{"compound": "Ag2ClI", "space_group": "R-3m, #166", "method": "PBEsol+D3(BJ)", "mean electron mass [electron masses]": 0.18}
{"compound": "NaTl-type LiIn", "method": "PET-OMat-S (machine-learned potential)", "volume [Å³ per atom]": 20.5, "lab value": "volume 19.53 Å³/atom (diffraction)"}
{"compound": "Ga4P2AsSb", "space_group": "P-42m, #111", "method": "GFN1-xTB (tight binding)", "volume [Å³ per atom]": 24.3}
{"compound": "bcc iron", "space_group": "Im-3m, #229", "method": "rev-vdW-DF2", "elastic Debye temperature [K]": 500.4, "lab value": "Debye temperature 470 K (α (bcc), ferromagnetic)"}
{"compound": "CoCuAl2", "space_group": "P-6m2", "method": "EAM (force field)", "remark": "doubtful: it relaxed to a cell whose proportions differ from the given one's by over 8%; without LO-TO splitting", "top optical phonon [cm⁻¹]": 303}
{"compound": "MgCdH3F", "space_group": "Amm2, #38", "method": "r2SCAN", "energy of formation [eV per atom]": -0.81}
{"compound": "Cd2AsCl", "space_group": "P3m1, #156", "system": "biaxially strained by -2.4% in the (0001) plane", "method": "PBE", "volume [Å³ per atom]": 30.0}
{"compound": "Ga13Ge2", "space_group": "R-3m, #166", "method": "PET-OMAD-S (machine-learned potential)", "remark": "without LO-TO splitting", "top optical phonon [cm⁻¹]": 291}
{"compound": "tetragonal SZO", "system": "ε = +1.6% along [001], all other strain components zero", "method": "BLYP", "energy relative to the unstrained cell [meV/atom]": 3.461, "uniaxial stress, positive in tension [GPa]": 4.573}
{"compound": "RuPdGe", "space_group": "P4/nmm", "system": "+1.5% biaxial strain in the (001) plane", "method": "PBE", "calculated band gap [eV]": 0.00}
{"compound": "RbK5I6", "space_group": "C2/m, #12", "method": "PBEsol", "mean distance from the I site to its 6 nearest neighbours [Å]": 3.523}
{"compound": "L12-ordered Fe3Au", "method": "PBEsol", "energy of formation [eV per atom]": 0.14}
{"compound": "HfZrN2", "space_group": "P4/nmm", "system": "+3.6% shear strain between [100] and [001]", "method": "vdW-DF-C09", "density of states within about 0.2 eV of the Fermi level [states/eV per atom]": 0.295}
{"compound": "C40 molybdenum disilicide", "system": "uniaxial [1-100] strain of +2.4%", "method": "LDA", "remark": "without LO-TO splitting", "top optical phonon [cm⁻¹]": 424, "lab value": "unstrained MoSi2 (I4/mmm): highest zone-centre phonon 440 cm⁻¹ (Raman scattering)"}
{"compound": "Sc2InN3", "space_group": "P-3m1, #164", "system": "uniaxial [0001] strain of +2%", "method": "LDA", "calculated smallest direct gap [eV]": 1.908}
{"compound": "ZrCo6Ge6", "space_group": "P6/mmm, #191", "method": "r2SCAN", "volume [Å³ per atom]": 12.9, "lab value": "volume 13.32 Å³/atom (diffraction)"}
{"compound": "Ge3Sn3N8", "space_group": "Cc, #9", "method": "r2SCAN", "volume [Å³ per atom]": 14.4}
{"compound": "InGaAl2N4", "space_group": "P3m1", "method": "WC", "calculated smallest direct gap [eV]": 1.110}
{"compound": "alpha-quartz SiO2", "space_group": "P3221", "system": "-3.6% uniaxial strain along [0001], other dimensions held", "method": "PBE", "lowest optical phonon at the zone centre (negative if imaginary) [cm⁻¹]": 122.8, "mean electronic relative permittivity": 2.463, "lab value": "unstrained SiO2 (α-quartz, P3121): electronic permittivity 2.4"}
{"compound": "Mg3PbF8", "space_group": "Cmmm, #65", "method": "PW91", "remark": "doubtful: it includes the strain energy of another functional's geometry", "energy of formation [eV per atom]": -3.07}
{"compound": "InScN2", "space_group": "R3m, #160", "method": "WC", "remark": "without LO-TO splitting", "top optical phonon [cm⁻¹]": 586}
{"compound": "rock salt yttrium monosulfide", "system": "in the ErS lattice", "method": "revPBE", "density of states within about 0.2 eV of the Fermi level [states/eV per atom]": 0.460, "mean Fermi velocity [10⁵ m/s]": 8.691}
{"compound": "WTaS3Te", "space_group": "P3m1, #156", "method": "PBE+D3(BJ)", "density [g/cm³]": 8.348, "mean distance to the nearest neighbour [Å]": 2.491, "lattice constant a [Å]": 3.311, "lattice constant c [Å]": 12.33, "mean distance from the Ta site to its 6 nearest neighbours [Å]": 2.470}
{"compound": "delafossite copper indium oxide", "space_group": "R-3m, #166", "method": "PBE", "energy of formation [eV per atom]": -1.18}
{"compound": "strontium copper tungstate", "space_group": "Fm-3m, #225", "method": "MS2", "remark": "doubtful: it includes the strain energy of another functional's geometry", "energy of formation [eV per atom]": -2.26}
{"compound": "Ti2GeSi3", "space_group": "C222, #21", "system": "ε = +1.5% along [001], all other strain components zero", "method": "PBE", "energy relative to the unstrained cell [meV/atom]": 3.504, "uniaxial stress, positive in tension [GPa]": 5.209}
{"compound": "Zr3Sn", "space_group": "Fm-3m", "system": "+3% uniaxial strain along [111]", "method": "SevenNet-0 (machine-learned potential)", "remark": "without LO-TO splitting", "top optical phonon [cm⁻¹]": 151}
{"compound": "Ca2TiSiO6", "space_group": "Fm-3m, #225", "system": "biaxially strained by +4.5% in the (001) plane", "method": "PBEsol", "volume [Å³ per atom]": 10.8, "lab value": "unstrained Ca2TiSiO6 (Fm-3m): volume 10.17 Å³/atom (diffraction)"}
{"compound": "GeSi3", "space_group": "C2, #5", "system": "ε_biax = -4.5% in the (001) plane, all other strains zero", "method": "Tersoff (force field)", "lowest optical phonon at the zone centre (negative if imaginary) [cm⁻¹]": 150.1}
{"compound": "WMoSi4", "space_group": "Cmme", "method": "PBEsol", "energy of formation [eV per atom]": -0.53}
{"compound": "InAlN2", "space_group": "P3m1, #156", "system": "uniaxial [0001] strain of +3%", "method": "PBEsol", "mean transverse strain [%]": -0.740}
{"compound": "Pb4SSe2Te", "space_group": "C2/m, #12", "system": "uniaxial [010] strain of +2%", "method": "LDA (VWN)", "calculated band gap [eV]": 0.16}